ordered W₀.₅Mo₀.₅S₀.₅Te₁.₅ (P3m1), neutral S on the W site (S_W), relative to the pure elements, supercell of 24 atoms by rev-vdW-DF2 → formation energy E_f 3.87 eV
tetragonal WSi2 (I4/mmm), Mo substituting for W, 1 in 9 by PBEsol → electronic density of states near the Fermi level (within about 0.4 eV) 0.128 states/eV per atom
β-platinous iodide (010) surface, slab thickness = 12.8 Å by PBE → VBM depth below vacuum 5.44 eV
AgCu₂Sn (001) surface (Cmcm), slab thickness = 11.0 Å by PBE → electron work function 4.41 eV
ordered Hf₀.₅Zr₀.₅SnO₄ (P222) by HSE06@PBE → computed band-gap energy 4.44 eV
HfZrCN (P4/mmm) by PET-OMat-S (machine-learned potential) → G_VRH 166.2 GPa, isotropic Young's modulus in the Voigt–Reuss–Hill (VRH) scheme 404.4 GPa, single-crystal elastic constant C11 449.8 GPa, single-crystal elastic constant C12 156.0 GPa, single-crystal elastic constant C13 103.8 GPa, single-crystal elastic constant C33 512.2 GPa
tetragonal BiOI (P4/nmm) by PBE+D3 → computed band-gap energy 1.66 eV; vs experiment: band gap 1.7 eV (powder, diffuse-reflectance absorption edge)
ordered In₀.₂₅Ga₀.₂₅Al₀.₅N (Pm), Ge substituting for Al (Ge_Al) (site 2 of 2), 1 out of 8 by PBE → substitution energy 3.70 eV